DFT results

Within SCAN, ordered AgAl0.25Ga0.75Se2 in C2 is found to have a calculated E_gap of 0.89 eV. Within HSE06+D3(BJ), GaSeBr7 in Pc (uniaxial strain ∥ [100]: +1%) is found to have a calculated E_gap of 3.14 eV. ordered Zn0.5Cd0.5S0.25Se0.25Te0.5 in Amm2 (-2.4% isotropic strain within the (001) plane) was studied in GLLB-SC, where its calculated E_gap equals 1.12 eV. Experimentally, Ta (Im-3m) has a band gap of 0 eV (a metal, no gap). Ta in Cccm was studied in r2SCAN meta-GGA, where its calculated E_gap equals 0.00 eV. Within B3LYP, CH6F6N3As in R-3m is found to have a calculated E_gap of 5.29 eV. Within HSE06+D3(BJ), TiSn2S2Te2Se2 in C2/m is found to have a calculated E_gap of 0.00 eV. Within HSE06+D3, C4Cl3CoO4Si in R3 (under 3 GPa pressure) is found to have a calculated E_gap of 5.30 eV. Within HSE06 hybrid DFT, CaCu2SiSe3Te in Cm (Cm order with 44% unlike pairs) is found to have a calculated E_gap of 2.21 eV.